[TASK] orthorhombic KGaSnSe₄ (space group I222, orthorhombic), on the r2SCAN+rVV10 structure: calculated minimum direct band gap = 2.54 eV; vs measured: KGaSnSe4 (γ, cubic, Pa-3): band gap 2.1 eV
[PBE0] columbite cobalt niobate: calculated minimum direct band gap = 4.60 eV
[evGW0] pyrite-type OsS2 (space group Pa-3), on the r2SCAN structure: calculated minimum direct band gap = 0.79 eV
[HSE06] brown phase BaNd₂CuO₅ (remark: 4f levels left out): calculated minimum direct band gap = 3.88 eV
[r2SCANh] wakefieldite (yttrium orthovanadate): calculated minimum direct band gap = 4.26 eV; vs measured: band gap 3.5 eV (host of activated phosphor)
[HSE06 with spin-orbit coupling] monoclinic LaSbS₂Br₂ (space group P2₁/c, monoclinic), on the r2SCAN+rVV10 structure: calculated minimum direct band gap = 2.97 eV
[r2SCAN+rVV10] Ruddlesden–Popper Sr3Ti2O7 (space group I4/mmm): calculated minimum direct band gap = 2.63 eV
[B3LYP] monoclinic Ba₆SbB₃S₁₂ (space group P2₁/c, monoclinic), on the r2SCAN+rVV10 structure (remark: it relaxed far from the starting structure): calculated minimum direct band gap = 3.86 eV
[RPBE] AlCl3 (space group C2/m): calculated minimum direct band gap = 5.38 eV
[B3LYP] alpha-germanium selenide, on the r2SCAN+rVV10 structure (remark: it relaxed far from the starting structure): calculated minimum direct band gap = 1.88 eV; vs measured: smallest direct gap 1.15 eV (single crystal, room-temperature absorption)
[G₀W₀@r2SCAN, plus r2SCAN's shift by spin-orbit coupling] chalcopyrite CdSiAs2 (space group I-42d), on the r2SCAN structure: calculated minimum direct band gap = 1.45 eV; vs measured: band gap 1.52 eV
[r2SCANh] rhombohedral BiFeO3 (space group R3c): calculated minimum direct band gap = 3.27 eV
[LAK] Ba3V2O8 (space group R-3m), on the r2SCAN structure: calculated minimum direct band gap = 4.50 eV; vs measured: optical gap 3.57 eV (powder, diffuse reflectance edge)
[B3LYP] scheelite strontium tungstate, on the r2SCAN structure: calculated minimum direct band gap = 6.37 eV
[vdW-DF2] sulvanite Cu3NbSe4 (space group P-43m): calculated minimum direct band gap = 1.67 eV; vs measured: smallest direct gap 2.45 eV (powder, optical absorption)
[PBE0] tetragonal GdVO₄ (gadolinium vanadate) (space group I4₁/amd, tetragonal): calculated minimum direct band gap = 5.39 eV
[r2SCAN0] zinc aluminate spinel (space group Fd3̄m, cubic), on the r2SCAN structure: calculated minimum direct band gap = 7.18 eV
[mTASK] orthorhombic Sm₄GaSbS₉ (space group Aea2, orthorhombic), on the r2SCAN structure (remark: 4f levels left out): calculated minimum direct band gap = 3.48 eV; vs measured: optical gap 2.23 eV (orthorhombic)
[vdW-DF3-opt2] tetragonal LaCuOTe (lanthanum copper oxytelluride) (space group P4/nmm, tetragonal): calculated minimum direct band gap = 1.17 eV; vs measured: band gap 2.31 eV (P4/nmm, 298 K, bulk)
[HSE06] CdCl2-type nickel chloride: calculated minimum direct band gap = 4.36 eV; vs measured: band gap 4.7 eV
[B3LYP] cubic Mg₃Al₂Si₃O₁₂ (space group Ia3̄d, cubic), on the r2SCAN structure: calculated minimum direct band gap = 7.57 eV; vs measured: band gap 8.7 eV (pyrope, 300 K, normal-incidence specular reflectance)
[mTASK] marcasite-type osmium diantimonide, on the r2SCAN structure: calculated minimum direct band gap = 1.13 eV
[LAK] tetragonal FeGa₃ (iron trigallide) (space group P4₂/mnm, tetragonal): calculated minimum direct band gap = 1.07 eV
[BEEF-vdW] zinc-blende CuCl (space group F-43m): calculated minimum direct band gap = 0.64 eV; vs measured: band gap 3.35 eV